silver hexafluorosilicate (Fm-3m) was studied in SevenNet-0 (machine-learned potential), where its longitudinal speed of sound in a polycrystal equals 2.568 km/s, its transverse speed of sound in a polycrystal equals 1.102 km/s and its elastic Debye temperature equals 155.2 K.
Cs2LiCoF6 (R-3m) ((0001) biaxial strain, ε = +2%) was studied in DFT-PBEsol, where its strain normal to the (0001) plane equals -0.962 %.
AgSbTe2 (R-3m) was studied in DFT (LDA), where its density of states within about 0.2 eV of the Fermi level equals 0.286 states/eV per atom and its mean Fermi velocity equals 7.497 10⁵ m/s.
La3Al (Pm-3m) (using the La3In cell parameters) was studied in DFT-PBE, where its mean distance to the nearest neighbour equals 3.590 Å and its mean distance from the Al site to its 12 nearest neighbours equals 3.590 Å.
Cs2AgBiBr6 (Fm-3m) (-1.6% biaxial strain in the (001) plane) was studied in DFT-HSE06, where its computed smallest direct gap equals 3.308 eV. In experiments on Cs2AgBiBr6 (Fm-3m), the smallest direct gap is 2.5 eV (film, optical absorption).
Within CHGNet 0.3.0 (machine-learned potential), VTa2NbO8 (Cmmm) ((010) biaxial strain, ε = -3%) is found to have a volume of 11.6 Å³/atom.
NbW2Mo (Pmmm) (-1.5% biaxial strain in the (001) plane) was studied in DFT-PBE, where its volume equals 16.2 Å³/atom.
Within DFT-PBE, gallium phosphide is found to have a mean electronic relative permittivity of 10.70, a long-wavelength refractive index (mean over directions) of 3.271 and a birefringence (extraordinary less ordinary index) of 0.000. As measured, it has an electronic permittivity of 9.1 (cubic) and a refractive index of 3.2 (optical region).
Ga2InN3 (P-3m1) was studied in DFT (LDA) (remark: doubtful: the gap is so narrow that the bands may be inverted), where its hole mass (harmonic mean over directions) equals 0.596 m_e.
ordered Zr0.75Ti0.25O2 (P-4m2) (7.5 GPa) was studied in DFT-PBEsol, where its change in volume equals -3.627 %.
NaNi2F6 (P42nm) was studied in PBE+U, where its largest spin moment on one atom equals 2.320 μB.
Within PBEsol+D3(BJ), SnCuO2 (P4mm) is found to have a density of states within about 0.2 eV of the Fermi level of 0.397 states/eV per atom and a mean Fermi velocity of 3.465 10⁵ m/s.
Within DFT (LDA), HfTiSi2 (Pmc21) (+4.5% biaxial strain in the (001) plane) is found to have a longest distance from Hf to its first shell of neighbours of 2.927 Å and a strain normal to the (001) plane of -3.634 %.
Ti2W2AlC3 (P3m1) (under uniaxial strain of +1% in the [0001] direction) was studied in PET-OMAD-S (machine-learned potential), where its volume equals 11.8 Å³/atom.
La2ZnVO6 (R-3) was studied in PBE+U, where its volume equals 12.5 Å³/atom.
LiCuS (P6_3/mmc) was studied in GW (G0W0@PBE), where its computed band gap equals 1.30 eV. Experiment gives LiCuS (phase not stated) an optical gap of 2.0 eV (assuming indirect transition, sputtered film, optical transmission and reflection).